MnTe2 [P63/mmc] / SCAN (remark: not the ground state) / average DOS within approximately ±0.2 eV of the Fermi level 0.382 states/eV per atom / spin polarization near the Fermi level 46.18 % / maximum local spin moment 3.669 μB; vs measured: MnTe2 (pyrite, Pa-3): ordered moment = 5 μB (for Mn)
Au3Zn [P-6m2, hexagonal] / DFT-PBEsol / average DOS within approximately ±0.2 eV of the Fermi level 0.306 states/eV per atom / Fermi-surface average of vF 9.725 10⁵ m/s / G_Hill 27.67 GPa / Hill Young's modulus EH 78.39 GPa / c11 177.2 GPa / c12 143.3 GPa
LaAu [Cmcm, orthorhombic] / DFT-HSE06 / average DOS within approximately ±0.2 eV of the Fermi level 0.571 states/eV per atom / Fermi-surface average of vF 4.953 10⁵ m/s
W2MoSi [P42/mmc], on the lattice of V2MoSi / LAK / average DOS within approximately ±0.2 eV of the Fermi level 0.375 states/eV per atom
CuAg [Pmmn, orthorhombic] / AM05 / average DOS within approximately ±0.2 eV of the Fermi level 0.295 states/eV per atom / Fermi-surface average of vF 9.763 10⁵ m/s
Sc2IrZn [Fm-3m, cubic] / LAK / average DOS within approximately ±0.2 eV of the Fermi level 0.502 states/eV per atom / Fermi-surface average of vF 5.424 10⁵ m/s
Rb2NaCaF6 [Fm-3m, cubic] / optB88-vdW (remark: doubtful: a missing or small moment may come from starting with too little spin, or none) / average DOS within approximately ±0.2 eV of the Fermi level 2.068 states/eV per atom
Zr4B2SnGe [P-6m2, hexagonal], on the lattice of Nb4B2SnGe / DFT-PBEsol / average DOS within approximately ±0.2 eV of the Fermi level 0.463 states/eV per atom
Ga4NP2Sb [R3m, rhombohedral] / DFT-HSE06 / average DOS within approximately ±0.2 eV of the Fermi level 0.090 states/eV per atom
Mo2GaC [P63/mmc], on the lattice of Hf2GaC / DFT-r2SCAN / average DOS within approximately ±0.2 eV of the Fermi level 0.773 states/eV per atom
MgSn2HgTe4 [P2/m, monoclinic] / DFT-PBEsol / average DOS within approximately ±0.2 eV of the Fermi level 0.307 states/eV per atom
Sc2RuPd [P4/mmm] / DFT-PBEsol / average DOS within approximately ±0.2 eV of the Fermi level 0.307 states/eV per atom / Fermi-surface average of vF 4.955 10⁵ m/s / G_Hill 62.64 GPa / Hill Young's modulus EH 163.8 GPa / c11 245.7 GPa / c12 92.45 GPa
Cu2InSb2 [P-3m1, trigonal] / r2SCAN+SOC / average DOS within approximately ±0.2 eV of the Fermi level 0.367 states/eV per atom
ε-Fe3N / DFT-r2SCAN / average DOS within approximately ±0.2 eV of the Fermi level 0.600 states/eV per atom / spin polarization near the Fermi level -25.25 % / maximum local spin moment 2.458 μB; vs measured: ordered moment = 2 μB (powder, for Fe, SQUID magnetometry)
In2GaBBi2Sb2 [Pmm2, orthorhombic] / DFT-PBEsol / average DOS within approximately ±0.2 eV of the Fermi level 0.141 states/eV per atom / G_Hill 20.02 GPa / Hill Young's modulus EH 52.58 GPa / Poisson's ratio (Hill) 0.313 / speed of sound (longitudinal, polycrystalline) 3.303 km s⁻¹ / transverse elastic wave velocity in the polycrystal 1.722 km s⁻¹
BaSrPt2Ge6 [Amm2, orthorhombic], -1.5% uniaxial strain along [001] / r2SCAN+SOC / average DOS within approximately ±0.2 eV of the Fermi level 0.310 states/eV per atom / elastic strain energy 1.637 meV atom⁻¹ / uniaxial stress (+ tensile, − compressive) -1.678 GPa
CaCu2Sn2 [C2/m, monoclinic], on the lattice of SrCu2Sn2 / DFT-r2SCAN / average DOS within approximately ±0.2 eV of the Fermi level 0.375 states/eV per atom
ScZrTi2P2 [I4mm] / DFT-PBEsol / average DOS within approximately ±0.2 eV of the Fermi level 0.721 states/eV per atom / G_Hill 86.91 GPa / Hill Young's modulus EH 216.7 GPa / c11 216.9 GPa / c12 124.3 GPa / c13 76.11 GPa
IrSi2 [Fm-3m, cubic] / DFT (LDA) / average DOS within approximately ±0.2 eV of the Fermi level 0.329 states/eV per atom / Fermi-surface average of vF 7.921 10⁵ m/s
CuAl [P4/mmm, tetragonal] / HSE03 (remark: doubtful: this method may have relaxed the cell to another structure than the given one) / average DOS within approximately ±0.2 eV of the Fermi level 0.217 states/eV per atom / Fermi-surface average of vF 11.83 10⁵ m/s
Li2Cu [P4/mmm, tetragonal], on the lattice of Ag2Cu / DFT-PBEsol / average DOS within approximately ±0.2 eV of the Fermi level 0.385 states/eV per atom / direction-averaged Drude plasma frequency 6.450 eV / bare in-plane plasma frequency ωp,ab 6.889 eV / bare c-axis plasma frequency ωp,c 5.469 eV / ρ × λ (directional average) 9.968 10⁻¹⁶ Ω m² / ab-plane ρ × λ 8.838 10⁻¹⁶ Ω m²
WGe2 [I4/mmm] / DFT-PBEsol / average DOS within approximately ±0.2 eV of the Fermi level 0.286 states/eV per atom / Fermi-surface average of vF 4.589 10⁵ m/s
BaLaIr [P3m1, trigonal] / LDA+SOC / average DOS within approximately ±0.2 eV of the Fermi level 0.540 states/eV per atom / Fermi-surface average of vF 3.593 10⁵ m/s
MgTi2Au3 [P4/mmm] / DFT (LDA) / average DOS within approximately ±0.2 eV of the Fermi level 1.083 states/eV per atom / maximum local spin moment 0.000 μB